DFT results

Cu1 In4 S1 Sb4 in #160, same cell size and shape as CdIn4Sb4S; BLYP; D(E) averaged from about 0.2 eV below to about 0.2 eV above EF: 0.557 states/eV per atom
YSc2 in R-3m; rSCAN; D(E) averaged from about 0.2 eV below to about 0.2 eV above EF: 1.806 states/eV per atom; Fermi-surface average of vF: 2.048 10⁵ m/s
MgRuIn in Pmmm; r2SCAN-L; D(E) averaged from about 0.2 eV below to about 0.2 eV above EF: 0.683 states/eV per atom; Fermi-surface average of vF: 4.221 10⁵ m/s
As1 La1 P1 Rh2 in #107; SCAN; D(E) averaged from about 0.2 eV below to about 0.2 eV above EF: 0.711 states/eV per atom
Bi2Te3-type In2Te3, uniaxially strained by +3% along [11-20]; rVV10; D(E) averaged from about 0.2 eV below to about 0.2 eV above EF: 0.337 states/eV per atom; strain energy: 3.876 meV atom⁻¹; uniaxial stress (tension positive): 1.250 GPa
InAlSe2Te in Cm, +0.8% biaxial strain in the (001) plane; r2SCAN+rVV10; D(E) averaged from about 0.2 eV below to about 0.2 eV above EF: 0.037 states/eV per atom; strain energy: 1.270 meV atom⁻¹; average of the two in-plane principal stresses (tension taken as positive): 0.967 GPa
Cu1 Ge1 P2 in #122, -1% (001) biaxial strain; TASK; D(E) averaged from about 0.2 eV below to about 0.2 eV above EF: 0.467 states/eV per atom
Mg5Pd in P4/mmm; DFT (PBEsol); D(E) averaged from about 0.2 eV below to about 0.2 eV above EF: 0.359 states/eV per atom; intraband plasma frequency ωp (isotropic average): 6.942 eV; bare in-plane plasma frequency ωp,ab: 6.900 eV; bare c-axis plasma frequency ωp,c: 7.025 eV; bulk resistivity × MFP, directional mean: 10.54 10⁻¹⁶ Ω m²; ρλ perpendicular to the c-axis: 10.43 10⁻¹⁶ Ω m²
BaMnAs in P4/nmm; DFT (r2SCAN) (remark: doubtful: it relaxed to a cell whose proportions differ from the given one's by over 8%); D(E) averaged from about 0.2 eV below to about 0.2 eV above EF: 0.283 states/eV per atom; spin polarization P close to the Fermi level: -60.31 %; Voigt–Reuss–Hill shear modulus: 15.49 GPa; E_VRH: 38.70 GPa; c11: 81.11 GPa; c12: 15.03 GPa
Pb1 Si1 Sn3 in #160; DFT (PBEsol); D(E) averaged from about 0.2 eV below to about 0.2 eV above EF: 0.148 states/eV per atom
Al3 Si2 in #166, same cell size and shape as Ga2Al3; DFT-LDA; D(E) averaged from about 0.2 eV below to about 0.2 eV above EF: 0.410 states/eV per atom
SnSi9 in R3m, on the lattice of GeSi9; DFT (PBEsol); D(E) averaged from about 0.2 eV below to about 0.2 eV above EF: 0.097 states/eV per atom
Nb3Ta in Fm-3m; DFT-LDA; D(E) averaged from about 0.2 eV below to about 0.2 eV above EF: 1.401 states/eV per atom; Fermi-surface average of vF: 5.442 10⁵ m/s
Mg1 Rh5 in #189, +1% (0001) biaxial strain; HSE03; D(E) averaged from about 0.2 eV below to about 0.2 eV above EF: 0.752 states/eV per atom; strain energy: 3.442 meV atom⁻¹; average of the two in-plane principal stresses (tension taken as positive): 4.019 GPa
Sn3Ge3Pb2 in R3m; SOGGA11; D(E) averaged from about 0.2 eV below to about 0.2 eV above EF: 0.141 states/eV per atom
Ge3 Si1 Sn4 in #25; DFT (r2SCAN); D(E) averaged from about 0.2 eV below to about 0.2 eV above EF: 0.066 states/eV per atom
In3 Ni2 in #164, +2% (11-20) biaxial strain; r2SCAN+rVV10; D(E) averaged from about 0.2 eV below to about 0.2 eV above EF: 0.310 states/eV per atom; average of the two in-plane principal stresses (tension taken as positive): 3.662 GPa
Na2Cu2ZrTe4 in C2/m; hybrid DFT (HSE06); D(E) averaged from about 0.2 eV below to about 0.2 eV above EF: 0.046 states/eV per atom
SrTl in Pm-3m; DFT (PBEsol); D(E) averaged from about 0.2 eV below to about 0.2 eV above EF: 0.567 states/eV per atom; Fermi-surface average of vF: 7.775 10⁵ m/s; Voigt–Reuss–Hill shear modulus: 17.62 GPa; E_VRH: 44.19 GPa; c11: 42.66 GPa; c12: 23.56 GPa
NbTiN in P31m, on the lattice of NbVN; r2SCAN+rVV10; D(E) averaged from about 0.2 eV below to about 0.2 eV above EF: 0.372 states/eV per atom
Au3AsTe4 in I-42m, on the lattice of Cu3AsTe4; DFT (r2SCAN); D(E) averaged from about 0.2 eV below to about 0.2 eV above EF: 0.257 states/eV per atom
ScPdNi4 in F-43m, -1.5% uniaxial strain along [110]; hybrid DFT (HSE06); D(E) averaged from about 0.2 eV below to about 0.2 eV above EF: 0.745 states/eV per atom; strain energy: 1.736 meV atom⁻¹; uniaxial stress (tension positive): -3.144 GPa
Ni2 P1 Si1 Y1 in #107; DFT (PBEsol); D(E) averaged from about 0.2 eV below to about 0.2 eV above EF: 0.426 states/eV per atom; Voigt–Reuss–Hill shear modulus: 89.97 GPa; E_VRH: 227.0 GPa; c11: 273.4 GPa; c12: 75.80 GPa; c13: 115.6 GPa
Cd1 Pt2 Si2 in #12; r2SCAN-L; D(E) averaged from about 0.2 eV below to about 0.2 eV above EF: 0.328 states/eV per atom
Al1 La2 Pb1 in #38; TPSS; D(E) averaged from about 0.2 eV below to about 0.2 eV above EF: 1.052 states/eV per atom; Fermi-surface average of vF: 2.263 10⁵ m/s
Cr1 V4 in #87; hybrid DFT (HSE06); D(E) averaged from about 0.2 eV below to about 0.2 eV above EF: 0.987 states/eV per atom
Co4 Mg1 Y1 in #216; DFT (PBEsol); D(E) averaged from about 0.2 eV below to about 0.2 eV above EF: 1.269 states/eV per atom; spin polarization P close to the Fermi level: -71.86 %; maximum site-projected spin moment: 1.301 μB; vs expt.: ordered moment = 1 μB (for Co, spontaneous magnetization per Co atom)
Ta5 V1 in #123, uniaxially strained by -3% along [110]; DFT (r2SCAN); D(E) averaged from about 0.2 eV below to about 0.2 eV above EF: 1.406 states/eV per atom; strain energy: 7.587 meV atom⁻¹; uniaxial stress (tension positive): -4.646 GPa
Cu2IrMg in P4/mmm; optB88-vdW; D(E) averaged from about 0.2 eV below to about 0.2 eV above EF: 0.523 states/eV per atom; Fermi-surface average of vF: 5.096 10⁵ m/s
Cu1 P2 Ti1 in #129; MS-B86bl (remark: doubtful: the average over energy may be far from the value at the Fermi level itself, and can even change the other way); D(E) averaged from about 0.2 eV below to about 0.2 eV above EF: 0.343 states/eV per atom
B1 In1 Ta3 in #221; hybrid DFT (HSE06); D(E) averaged from about 0.2 eV below to about 0.2 eV above EF: 0.883 states/eV per atom; c11: 97.85 GPa; c12: 238.8 GPa; c44: -39.59 GPa
O1 Ti6 in #162, +2% (11-20) biaxial strain; DFT (r2SCAN); D(E) averaged from about 0.2 eV below to about 0.2 eV above EF: 0.767 states/eV per atom; strain energy: 9.182 meV atom⁻¹; average of the two in-plane principal stresses (tension taken as positive): 4.524 GPa